At the PBE level, AgInAsCl [I2_12_12_1, orthorhombic] (biaxial ε_∥ = +2%, (001) plane) shows a unit-cell edge length a of 6.400 angstrom, a lattice constant b of 6.846 angstrom, a length of lattice vector c of 11.09 angstrom, a calculated density of 4.553 g/cc, an average nearest-neighbor distance of 2.601 angstrom and a shortest center-to-vertex distance in the Ag coordination polyhedron of 2.549 angstrom. At the PBEsol level, HfZrV2Si2Ge2 [Pmm2] shows a unit-cell edge length a of 3.991 angstrom, a lattice constant b of 13.39 angstrom, a length of lattice vector c of 4.754 angstrom, a calculated density of 7.489 g/cc, an average nearest-neighbor distance of 2.623 angstrom and a shortest center-to-vertex distance in the Zr coordination polyhedron of 2.709 angstrom. According to PBEsol, SrZrO3 [Pnma, orthorhombic] (+0.75% axial strain in the [010] direction) has a unit-cell edge length a of 5.806 angstrom, a lattice constant b of 8.224 angstrom, a length of lattice vector c of 5.746 angstrom, a calculated density of 5.492 g/cc, an average nearest-neighbor distance of 2.176 angstrom and a shortest center-to-vertex distance in the Zr coordination polyhedron of 2.090 angstrom. Experimentally, SrZrO3 (perovskite, Pnma) has a = 4.101 Å (on the paper's own axes). Experimentally, unstrained SrZrO3 (Pnma) has a density of 5.48 g/cm³. According to PBE, In2AlN3 [P-3m1, trigonal] (at a pressure of 8 GPa) has a unit-cell edge length a of 3.136 angstrom, a length of lattice vector c of 7.777 angstrom, a calculated density of 7.485 g/cc, an average nearest-neighbor distance of 2.193 angstrom, a shortest center-to-vertex distance in the Al coordination polyhedron of 2.111 angstrom and a maximum distance from Al to its first-shell neighbors of 2.111 angstrom. At the PBEsol level, RhPt [P4/mmm] (-1.6% biaxial strain in the (110) plane) shows a unit-cell edge length a of 2.725 angstrom, a length of lattice vector c of 3.781 angstrom, a calculated density of 17.63 g/cc, an average nearest-neighbor distance of 2.676 angstrom, a shortest center-to-vertex distance in the Rh coordination polyhedron of 2.676 angstrom and a maximum distance from Rh to its first-shell neighbors of 2.725 angstrom. At the PBEsol level, ordered Zr0.5Ti0.5O2 [C2/m, monoclinic] shows a unit-cell edge length a of 12.71 angstrom, a lattice constant b of 3.867 angstrom, a length of lattice vector c of 6.769 angstrom, a calculated density of 4.239 g/cc, an average nearest-neighbor distance of 1.910 angstrom and a β (conventional cell) of 107.0 degrees. As measured, Zr0.5Ti0.5O2 (orthorhombic, Pbcn) has a density of 5.06 g/cm³. At the PBEsol level, Ba2SrTi3O9 [Cm] (+0.75% biaxial strain in the (001) plane) shows a unit-cell edge length a of 5.664 angstrom, a lattice constant b of 16.94 angstrom, a length of lattice vector c of 3.927 angstrom, a calculated density of 5.727 g/cc, an average nearest-neighbor distance of 2.063 angstrom and a shortest center-to-vertex distance in the Ba coordination polyhedron of 2.753 angstrom. At the LDA level, La2Co3Cu3 [Pmmm, orthorhombic] (biaxial ε_∥ = +2.4%, (001) plane) shows a unit-cell edge length a of 3.701 angstrom, a lattice constant b of 3.958 angstrom, a length of lattice vector c of 8.080 angstrom, a calculated density of 9.051 g/cc, an average nearest-neighbor distance of 2.675 angstrom and a shortest center-to-vertex distance in the Co coordination polyhedron of 2.656 angstrom. According to PBE+D3(BJ), ordered MoS1.5Se0.5 [P3m1, trigonal] (biaxial ε_∥ = +3%, (0001) plane) has a unit-cell edge length a of 3.274 angstrom, a length of lattice vector c of 12.11 angstrom, a calculated density of 5.423 g/cc, an average nearest-neighbor distance of 2.443 angstrom, a shortest center-to-vertex distance in the Se coordination polyhedron of 2.536 angstrom and a maximum distance from Se to its first-shell neighbors of 2.536 angstrom. At the PBEsol level, Sc4GaAl3N8 [Pm, monoclinic] (+2% axial strain in the [100] direction) shows a unit-cell edge length a of 6.188 angstrom, a lattice constant b of 3.051 angstrom, a length of lattice vector c of 9.100 angstrom, a calculated density of 4.540 g/cc, an average nearest-neighbor distance of 2.074 angstrom and a shortest center-to-vertex distance in the Al coordination polyhedron of 1.976 angstrom. At the PBEsol level, NaBiS2 [I41/amd] (+2% biaxial strain in the (001) plane) shows a unit-cell edge length a of 5.734 angstrom, a length of lattice vector c of 11.53 angstrom, a calculated density of 5.189 g/cc, an average nearest-neighbor distance of 2.807 angstrom, a shortest center-to-vertex distance in the Bi coordination polyhedron of 2.787 angstrom and a maximum distance from Bi to its first-shell neighbors of 2.868 angstrom. According to PBE+U, GdCr3B4O12 [R32, rhombohedral] has a unit-cell edge length a of 9.604 angstrom and a length of lattice vector c of 7.647 angstrom. Experiment gives GdCr3B4O12 (R32) a = 9.47, c = 7.498 Å (alpha, rhombohedral huntite-type, 300 K, hexagonal setting, powder XRD). At the PBEsol level, WTiO4 [Cmmm, orthorhombic] (biaxial ε_∥ = +1%, (010) plane) shows a unit-cell edge length a of 6.697 angstrom, a lattice constant b of 6.830 angstrom, a length of lattice vector c of 2.869 angstrom, a calculated density of 7.484 g/cc, an average nearest-neighbor distance of 1.983 angstrom and a shortest center-to-vertex distance in the O coordination polyhedron of 1.974 angstrom. According to PBEsol, β-Ge3N4 [P6_3/m, hexagonal] has a unit-cell edge length a of 8.094 angstrom, a length of lattice vector c of 3.098 angstrom, a calculated density of 5.176 g/cc and an average nearest-neighbor distance of 1.846 angstrom. When it is measured, a = 8.038, c = 3.074 Å (powder). When Ge3N4 (phase not stated) is measured, the density is 5.2 g/cm³. At the PBEsol level, InGa2AlP4 [Cm, monoclinic] (at a pressure of 1.5 GPa) shows a unit-cell edge length a of 12.97 angstrom, a lattice constant b of 3.903 angstrom, a length of lattice vector c of 6.754 angstrom, a calculated density of 3.997 g/cc and an average nearest-neighbor distance of 2.361 angstrom. According to PBEsol, Ta2W [Fmmm, orthorhombic] (-0.75% axial strain in the [100] direction) has a unit-cell edge length a of 3.197 angstrom, a lattice constant b of 4.626 angstrom, a length of lattice vector c of 13.67 angstrom, a calculated density of 17.93 g/cc, an average nearest-neighbor distance of 2.748 angstrom and a shortest center-to-vertex distance in the W coordination polyhedron of 2.748 angstrom.